Computed values

CaCoN [P42/mmc, No. 131] (temperature: 300) was studied in DFT (r2SCAN) (remark: without scattering by spins), where its κL along the highest-κ direction at 300 K (r2SCAN, BTE) equals 29.18 W/(m·K), its directionally averaged lattice thermal conductivity κl at 300 K for a monoisotopic composition (Peierls–Boltzmann equation, r2SCAN) equals 22.24 W/(m·K), its κL along a at 300 K (BTE, r2SCAN) equals 29.18 W/(m·K), its lattice contribution to the thermal conductivity along b at 300 K (Boltzmann transport, r2SCAN meta-GGA) equals 29.18 W/(m·K) and its c-axis lattice thermal conductivity at 300 K from the Boltzmann transport equation with r2SCAN equals 7.50 W/(m·K). Ge4O3S5 [P2, No. 3] was studied in hybrid DFT (HSE06), where its theoretical energy band gap equals 3.61 eV. MgAl2O4 spinel was studied in DFT (r2SCAN), where its atomic volume equals 9.4 Å^3/atom. As measured, it has a volume of 9.45 Å³/atom (diffraction). RaGeAs2 [C2/c, No. 15] was studied in HSE06+D3, where its atomic volume equals 28.1 Å^3/atom.